DD-r2SCANH gives trigonal ordered Ga0.5Al0.5Te0.5S0.5 (P3m1, No. 156) ((0001) biaxial strain, ε = -2.4%) a calculated band gap of 1.3 eV. HSE06 gives RbAlPH (P63mc) a calculated band gap of 3.0 eV. r2SCAN gives wurtzite CdTe (-0.5% uniaxial deformation along [0001]) a calculated band gap of 1.2 eV. In experiments on CdTe (P63mc), the band gap is 1.47 eV (film, UV-Vis absorption). SCAN+rVV10 gives cubic MgLu3O (Pm-3m, No. 221) ((111) biaxial strain, ε = +1%) a calculated band gap of 0.0 eV. HSE06 predicts that cubic Zr3Zn (Pm-3m, No. 221) has a calculated band gap of 0.0 eV. MN12-SX gives BeZnGe2As4 (I-4) (+1% uniaxial strain along [110]) a calculated band gap of 1.0 eV. HISS gives rhombohedral La4Lu (R-3m, No. 166) (at 2 GPa) a calculated band gap of 0.0 eV. HSE06 predicts that Mo2RhNi (I4/mmm) has a calculated band gap of 0.0 eV.